{"formula": "layered lithium cobalt oxide", "xc": "PBEsol", "elastic constant C33 [GPa]": 225.6, "elastic constant C44 [GPa]": 62.97, "Poisson's ratio (Hill average)": 0.260, "longitudinal speed of sound in a polycrystal [km/s]": 7.424, "transverse speed of sound in a polycrystal [km/s]": 4.230, "elastic Debye temperature [K]": 703.0, "experimental value": "Poisson's ratio = 0.24 (pulse-echo ultrasound), longitudinal speed of sound = 6.96 km/s (roughly, at 95% of full density, by pulse-echo ultrasound, on a textured polycrystal), transverse speed of sound = 4.09 km/s (roughly, at 95% of full density, by pulse-echo ultrasound, on a textured polycrystal)"}
{"formula": "rosiaite (lead metaantimonate)", "xc": "PBEsol", "elastic constant C33 [GPa]": 102.3, "elastic constant C44 [GPa]": 40.49, "Poisson's ratio (Hill average)": 0.305, "longitudinal speed of sound in a polycrystal [km/s]": 4.880, "transverse speed of sound in a polycrystal [km/s]": 2.586, "elastic Debye temperature [K]": 351.3}
{"formula": "PtCuAl3", "sg": "#156", "xc": "r²SCAN", "elastic constant C33 [GPa]": 317.6, "elastic constant C44 [GPa]": 78.88, "Drude plasma energy (mean over directions) [eV]": 5.364, "Drude plasma energy (in the basal plane) [eV]": 5.627, "Drude plasma energy (along c) [eV]": 4.795, "resistivity times mean free path, ρλ (mean over directions) [10⁻¹⁶ Ω m²]": 16.82}
{"formula": "SrCd2Ga2", "sg": "#139", "xc": "PBEsol", "elastic constant C33 [GPa]": 97.09, "elastic constant C44 [GPa]": 35.59, "Poisson's ratio (Hill average)": 0.253, "longitudinal speed of sound in a polycrystal [km/s]": 3.821, "transverse speed of sound in a polycrystal [km/s]": 2.196, "elastic Debye temperature [K]": 256.3}
{"formula": "NiCuAl3", "sg": "#156", "xc": "PBEsol", "elastic constant C33 [GPa]": 294.2, "elastic constant C44 [GPa]": 87.03, "Drude plasma energy (mean over directions) [eV]": 5.660, "Drude plasma energy (in the basal plane) [eV]": 5.954, "Drude plasma energy (along c) [eV]": 5.022, "resistivity times mean free path, ρλ (mean over directions) [10⁻¹⁶ Ω m²]": 14.46}
{"formula": "wurtzite zinc sulfide", "case": "under uniaxial strain of -1% in the [0001] direction", "xc": "PBEsol", "elastic constant C33 [GPa]": 151.9, "elastic constant C44 [GPa]": 28.38, "energy relative to the unstrained cell [meV/atom]": 0.970, "uniaxial stress, positive in tension [GPa]": -1.260, "Poisson's ratio (Hill average)": 0.317, "longitudinal speed of sound in a polycrystal [km/s]": 5.443, "experimental value": "unstrained ZnS (F-43m): longitudinal speed of sound = 5.4 km/s (from the elastic moduli and density); unstrained ZnS (P63mc): C33 = 138 GPa (single crystal, ultrasonic), C44 = 29 GPa (single crystal, ultrasonic), Poisson's ratio = 0.31 (single crystal)"}
{"formula": "WSiAs", "sg": "P4/nmm", "xc": "PBEsol", "elastic constant C33 [GPa]": 313.9, "elastic constant C44 [GPa]": 99.73, "Poisson's ratio (Hill average)": 0.302, "longitudinal speed of sound in a polycrystal [km/s]": 5.365, "transverse speed of sound in a polycrystal [km/s]": 2.860, "elastic Debye temperature [K]": 383.8}
{"formula": "SnGeO4", "sg": "I41/a", "xc": "PBEsol", "elastic constant C33 [GPa]": 217.9, "elastic constant C44 [GPa]": 34.53, "Poisson's ratio (Hill average)": 0.366, "longitudinal speed of sound in a polycrystal [km/s]": 6.240, "transverse speed of sound in a polycrystal [km/s]": 2.865, "elastic Debye temperature [K]": 440.5}
{"formula": "TiSiC2", "sg": "P-4m2", "xc": "PBEsol", "elastic constant C33 [GPa]": 307.7, "elastic constant C44 [GPa]": 64.55, "Poisson's ratio (Hill average)": 0.333, "longitudinal speed of sound in a polycrystal [km/s]": 8.988, "transverse speed of sound in a polycrystal [km/s]": 4.496, "elastic Debye temperature [K]": 663.7}
{"formula": "TlYTe2", "sg": "#166", "xc": "PBEsol", "elastic constant C33 [GPa]": 59.69, "elastic constant C44 [GPa]": 31.35, "Poisson's ratio (Hill average)": 0.248, "longitudinal speed of sound in a polycrystal [km/s]": 3.058, "transverse speed of sound in a polycrystal [km/s]": 1.770, "elastic Debye temperature [K]": 182.5}
{"formula": "GaBAs2", "sg": "#160", "xc": "PBEsol", "elastic constant C33 [GPa]": 227.4, "elastic constant C44 [GPa]": 58.53, "Poisson's ratio (Hill average)": 0.217, "Vickers hardness (empirical estimate) [GPa]": 9.774, "longitudinal speed of sound in a polycrystal [km/s]": 5.801, "transverse speed of sound in a polycrystal [km/s]": 3.488}
{"formula": "ScB2C2", "sg": "P4/mbm", "xc": "PBEsol", "elastic constant C33 [GPa]": 251.5, "elastic constant C44 [GPa]": 65.25, "Poisson's ratio (Hill average)": 0.248, "longitudinal speed of sound in a polycrystal [km/s]": 10.21, "transverse speed of sound in a polycrystal [km/s]": 5.906, "elastic Debye temperature [K]": 942.0}
{"formula": "TlYSe2", "sg": "#166", "xc": "PBEsol", "elastic constant C33 [GPa]": 78.10, "elastic constant C44 [GPa]": 31.12, "Poisson's ratio (Hill average)": 0.257, "longitudinal speed of sound in a polycrystal [km/s]": 3.438, "transverse speed of sound in a polycrystal [km/s]": 1.967, "elastic Debye temperature [K]": 214.9}
{"formula": "TiWN", "sg": "#109", "xc": "r²SCAN", "elastic constant C33 [GPa]": 397.2, "elastic constant C44 [GPa]": 122.5, "Drude plasma energy (mean over directions) [eV]": 3.594, "Drude plasma energy (in the basal plane) [eV]": 3.791, "Drude plasma energy (along c) [eV]": 3.163, "resistivity times mean free path, ρλ (mean over directions) [10⁻¹⁶ Ω m²]": 14.29}
{"formula": "LaRuC", "sg": "P4/nmm", "xc": "PBEsol", "elastic constant C33 [GPa]": 51.87, "elastic constant C44 [GPa]": 14.43, "Drude plasma energy (mean over directions) [eV]": 3.530, "Drude plasma energy (in the basal plane) [eV]": 3.493, "Drude plasma energy (along c) [eV]": 3.602, "resistivity times mean free path, ρλ (mean over directions) [10⁻¹⁶ Ω m²]": 12.57}
{"formula": "InAlSb2", "sg": "#156", "xc": "PBEsol", "elastic constant C33 [GPa]": 97.12, "elastic constant C44 [GPa]": 19.08, "Poisson's ratio (Hill average)": 0.285, "Vickers hardness (empirical estimate) [GPa]": 3.618, "longitudinal speed of sound in a polycrystal [km/s]": 3.985, "transverse speed of sound in a polycrystal [km/s]": 2.184}
{"formula": "scheelite-type barium tungstate", "sg": "#88", "xc": "PBEsol", "elastic constant C33 [GPa]": 82.92, "elastic constant C44 [GPa]": 26.86, "Poisson's ratio (Hill average)": 0.323, "longitudinal speed of sound in a polycrystal [km/s]": 3.865, "transverse speed of sound in a polycrystal [km/s]": 1.975}
{"formula": "α-silver gallium oxide", "sg": "#166", "xc": "PBEsol", "elastic constant C33 [GPa]": 438.4, "elastic constant C44 [GPa]": 16.29, "Poisson's ratio (Hill average)": 0.357}
{"formula": "AuPd2In", "sg": "#164", "xc": "r²SCAN", "elastic constant C33 [GPa]": 251.4, "elastic constant C44 [GPa]": 53.53, "Poisson's ratio (Hill average)": 0.409, "longitudinal speed of sound in a polycrystal [km/s]": 3.564, "transverse speed of sound in a polycrystal [km/s]": 1.400, "elastic Debye temperature [K]": 182.8}
{"formula": "tetragonal lead titanate", "sg": "#99", "case": "10 GPa", "xc": "PBEsol", "elastic constant C33 [GPa]": 235.5, "elastic constant C44 [GPa]": 72.27, "Poisson's ratio (Hill average)": 0.309, "longitudinal speed of sound in a polycrystal [km/s]": 5.957, "transverse speed of sound in a polycrystal [km/s]": 3.134, "elastic Debye temperature [K]": 461.2, "experimental value": "PbTiO3 (P4mm) at ambient pressure: C33 = 60 GPa (single crystal, Brillouin scattering), C44 = 71 GPa (single crystal, Brillouin scattering); PbTiO3 (perovskite, P4mm) at ambient pressure: Poisson's ratio = 0.2 (ceramic, approximate); PbTiO3 (P4mm) at ambient pressure: Debye temperature = 337 K (polycrystal, calorimetric, specific heat)"}
{"formula": "scheelite-type lead molybdate", "xc": "PBEsol", "elastic constant C33 [GPa]": 96.32, "elastic constant C44 [GPa]": 25.97, "highest zone-centre vibration of the computed cell [cm⁻¹]": 860.3, "Poisson's ratio (Hill average)": 0.341, "longitudinal speed of sound in a polycrystal [km/s]": 3.994, "transverse speed of sound in a polycrystal [km/s]": 1.962, "experimental value": "C33 = 95.2 GPa (experiment of Gabrielyan 1975), C44 = 26.4 GPa (single crystal, 293 K), Poisson's ratio = 0.342 (298 K, Hill average from single-crystal elastic constants, ultrasonic pulse), longitudinal speed of sound = 3.66 km/s, transverse speed of sound = 1.899 km/s (298 K, Hill average from single-crystal elastic constants, ultrasonic pulse)"}
{"formula": "W3Nb2", "sg": "#139", "xc": "r²SCAN", "elastic constant C33 [GPa]": 415.1, "elastic constant C44 [GPa]": 88.94, "Drude plasma energy (mean over directions) [eV]": 7.069, "Drude plasma energy (in the basal plane) [eV]": 7.350, "Drude plasma energy (along c) [eV]": 6.471, "resistivity times mean free path, ρλ (mean over directions) [10⁻¹⁶ Ω m²]": 8.653}
{"formula": "Ti2HfCN2", "sg": "#139", "xc": "PBEsol", "elastic constant C33 [GPa]": 637.9, "elastic constant C44 [GPa]": 178.3, "Drude plasma energy (mean over directions) [eV]": 6.228, "Drude plasma energy (in the basal plane) [eV]": 6.082, "Drude plasma energy (along c) [eV]": 6.511, "resistivity times mean free path, ρλ (mean over directions) [10⁻¹⁶ Ω m²]": 8.394}
{"formula": "WVC", "sg": "#119", "xc": "r²SCAN", "elastic constant C33 [GPa]": 243.1, "elastic constant C44 [GPa]": 115.4, "Poisson's ratio (Hill average)": 0.277, "longitudinal speed of sound in a polycrystal [km/s]": 5.890, "transverse speed of sound in a polycrystal [km/s]": 3.270, "elastic Debye temperature [K]": 476.5}